{"formula": "rhombohedral CaCd11Al12As12S12", "sg": "R3m", "xc": "r2SCAN+rVV10", "average volume per atom [A^3/atom]": 23.1}
{"formula": "monoclinic SiAsS", "sg": "P2/m", "xc": "the learned potential PET-MAD, at its own relaxed structure and not DFT's", "V_0 (MLIP-relaxed structure) [A^3/atom]": 25.69, "formation energy from a machine learning potential at its own optimized geometries [eV/atom]": -0.396, "MLIP energy above competing phases (MLIP-relaxed structures) [meV atom⁻¹]": 36}
{"formula": "cubic SrRuO3", "sg": "Pm-3m", "xc": "r²SCAN", "modulus of rigidity [GPa]": 95, "Young's modulus E [GPa]": 244, "measured": "SrRuO3 (Pnma): shear modulus = 60.1 GPa (sound velocities), Young's modulus = 161 GPa (sound velocities)"}
{"formula": "Cr3Si-type Mo3Si", "xc": "r²SCAN", "incompressibility [GPa]": 265}